{"formula": "ScRh₂Ga", "sg": "Fm3̄m, cubic", "case": "(110)-oriented surface", "xc": "DFT (r2SCAN)", "surface energy σ [J/m2]": 1.8}
{"formula": "Ba₂Pt₂ZnIn", "sg": "P4̄m2, tetragonal", "xc": "DFT (r2SCAN)", "volume per atom [Å³ per atom]": 27}
{"formula": "BaZn(PO₄)F", "sg": "P1, triclinic", "xc": "hybrid DFT (HSE06)", "theoretical band-gap energy [eV]": 6.3}
{"formula": "CaBe₂As₂", "sg": "P3̄m1, trigonal", "xc": "r2SCANh", "E_f [eV/atom]": -0.8}
{"formula": "Mn₂AlC", "sg": "P6₃/mmc, hexagonal", "case": "neutral Al vacancy (VAl)", "xc": "DFT (r2SCAN)", "ΔM_tot per vacancy [Bohr magnetons]": 0.01}
{"formula": "Pd6Zn2B", "sg": "I4/m", "xc": "DFT (r2SCAN)", "G [GPa]": 43, "E-modulus [GPa]": 119}
{"formula": "Ag₅Nb₈O₂₄", "sg": "P2/m, monoclinic", "xc": "DFT (r2SCAN)", "total magnetic moment per atom [μ_B/atom]": 0.0}
{"formula": "Sm4Be2Al2O11", "sg": "C2", "xc": "DFT (r2SCAN)", "volume per atom [Å³ per atom]": 11}
{"formula": "CoRh₃", "sg": "P6₃/mmc, hexagonal", "xc": "DFT (r2SCAN)", "largest atomic magnetic moment [Bohr magnetons]": 2.29, "μ_0M_s [T]": 0.87, "magnitude of the spin polarization at the Fermi level [%]": 15, "ferromagnetic stabilization energy relative to the lowest competing magnetic order [meV per magnetic atom]": 127}
{"formula": "Li₂PbTe₂", "sg": "P3̄m1, trigonal", "case": "H interstitial (Hᵢ)", "xc": "r2SCAN, against HSE06's band edges", "donor level below the CBM [eV]": 1.04, "acceptor level above the VBM [eV]": 1.11, "energy separation between the deepest defect level and the nearest band edge [eV]": 1.04, "formation energy of H_i⁺ at the VBM relative to H₂ gas [eV]": 0.93}
{"formula": "Mg₂Zr₃Zn₂", "sg": "I4/mmm, tetragonal", "case": "(001)-oriented surface", "xc": "DFT (r2SCAN)", "E_ads(Cl) from r2SCAN [eV]": -2.16, "ΔE_ads(OH) at the r²SCAN level [eV]": -1.48, "E_ads(Cl) − E_ads(OH) (r²SCAN) [eV]": -0.68}
{"formula": "Y₁₀Rh₃Pd₂₇", "sg": "I4, tetragonal", "xc": "DFT (r2SCAN)", "remark": "the magnetic order is undecided", "total magnetic moment per atom [μ_B/atom]": 0.1}
{"formula": "Ge₄TeSe₃", "sg": "R3m, rhombohedral", "case": "(112̄0)-oriented surface", "xc": "r2SCAN+rVV10", "surface energy σ [J/m2]": 0.4}
{"formula": "rutile GeO₂", "sg": "P4₂/mnm, tetragonal", "expt.": "band gap = 4.68 eV (rutile), density = 6.26 g/cm³ (rutile, X-ray)", "xc": "hybrid DFT (HSE06)", "theoretical Eg^dir [eV]": 3.82, "density ρ [g/cc]": 6.25, "E_compound − E_competing phases [meV/atom]": -457}
{"formula": "Sb₄TeSe₅", "sg": "Cm, monoclinic", "xc": "r2SCAN+rVV10", "hydrogenic donor binding energy [meV]": 0.8, "aB* of a hydrogen-like donor [angstrom]": 147.2, "static dielectric constant for point-charge screening": 62.8}
{"formula": "Zn₂AsI", "sg": "Pna2₁, orthorhombic", "xc": "r2SCAN+rVV10", "volume per atom [Å³ per atom]": 27}
{"formula": "Ta₂RuAu", "sg": "P4/nmm, tetragonal", "xc": "DFT (PBEsol)", "total magnetic moment per atom [μ_B/atom]": 0.0}
{"formula": "TiRh₃Al₂", "sg": "C2/m, monoclinic", "xc": "DFT (r2SCAN)", "volume per atom [Å³ per atom]": 14}
{"formula": "Sc₃GeN₂", "sg": "P6₃/mmc, hexagonal", "xc": "DFT (r2SCAN)", "density ρ [g/cc]": 4.66, "E_compound − E_competing phases [meV/atom]": 47, "E_coh per atom [eV/atom]": 5.96, "density of states at the Fermi level [per eV per atom]": 0.18}
{"formula": "Ho₅Pt₄", "sg": "Pnma, orthorhombic", "case": "(100)-oriented surface", "xc": "DFT (r2SCAN)", "E_vac − EF [eV]": 3.1}
{"formula": "Cu3HfS4", "sg": "Amm2", "xc": "DFT (r2SCAN)", "theoretical band-gap energy [eV]": 0.0}
{"formula": "B2 RuSi", "case": "(110)-oriented surface", "xc": "DFT (PBEsol)", "surface energy σ [J/m2]": 1.9}
{"formula": "AgBeAlTe₃", "sg": "C222₁, orthorhombic", "xc": "r2SCAN+rVV10", "E_f [eV/atom]": -0.4}
{"formula": "ZrTi₅N₄", "sg": "C2/m, monoclinic", "xc": "DFT (r2SCAN)", "total magnetic moment per atom [μ_B/atom]": 0.0}
{"formula": "Fe₂TiO₄", "sg": "Fd3̄m, cubic", "expt.": "volume = 11.14 Å³/atom (diffraction)", "xc": "hybrid DFT (HSE06)", "volume per atom [Å³ per atom]": 11}
{"formula": "cuprite Cu₂O", "expt.": "volume = 12.97 Å³/atom (diffraction)", "xc": "DFT (r2SCAN)", "volume per atom [Å³ per atom]": 13}
{"formula": "YAu₂", "sg": "I4/mmm, tetragonal", "case": "(110)-oriented surface", "xc": "DFT (r2SCAN)", "E_vac − EF [eV]": 3.8}
{"formula": "Ni₂Pt₄AgAu₃", "sg": "C2/m, monoclinic", "xc": "r2SCAN+rVV10", "E_f [eV/atom]": -0.1}
{"formula": "Ag₂NiO₂", "sg": "C2/m, monoclinic", "expt.": "band gap = 0 eV (a metal, no gap)", "xc": "DFT (r2SCAN)", "theoretical band-gap energy [eV]": 0.0}
{"formula": "KSr15Ir8Ta8O48", "sg": "R3", "case": "neutral O vacancy, O-rich", "xc": "DFT (r2SCAN)", "formation energy E_f [eV]": 4.4}
{"formula": "Ti2Mo4CoAl", "sg": "R-3m", "case": "(01-12) surface", "xc": "DFT (r2SCAN)", "surface energy σ [J/m2]": 2.8}
{"formula": "NbV₅C₃", "sg": "C2/m, monoclinic", "case": "(101̄)-oriented surface", "xc": "the study of adsorption in HSE06+D4 (starting from r2SCAN's structures)", "H adsorption energy (HSE06+D4) [eV]": -1.41}